Computed values

| Crystal | Symmetry | measured | Theory | Result |
|---|---|---|---|---|
| Li2Ni3CoO8 | P-1, triclinic | - | r²SCAN+U | heat of formation -1.2 eV per atom |
| LiFeSn | P4/nmm, tetragonal | - | PBEsol | mass per unit volume 6.16 g/cm^3; DOS at EF 0.37 per eV per atom |
| Fe2OsSi | F-43m | - | r2SCAN | site magnetic moment (max.) 2.88 μB; magnetic polarization J 1.26 T; modulus of the electron spin polarization P(EF) 35 %; lowest energy among non-FM spin configurations, referenced to FM 70 meV per magnetic atom |
| Nb3SiTe6 | Pc, monoclinic | Nb3SiTe6 (Pnma): volume 25.47 Å³/atom (diffraction) | r²SCAN+rVV10 | V/N 26 A^3/atom |
| antifluorite dipotassium telluride | - | volume 45.15 Å³/atom (diffraction) | r²SCAN0 | V/N 45 A^3/atom |
| SmRu | Pnma, orthorhombic | - | PBE | mass per unit volume 8.57 g/cm^3; E_compound − E_competing phases 69 meV/atom; DOS at EF 0.79 per eV per atom |
| K3MnH5 | I4/mcm, tetragonal | - | r²SCAN+rVV10 | mass per unit volume 1.83 g/cm^3; E_compound − E_competing phases -8 meV/atom; cohesive energy (E_coh) 2.24 eV per atom |
| La2CrTcO8 | P-1, triclinic | - | r2SCAN | total magnetic moment per atom 0.0 Bohr magnetons per atom |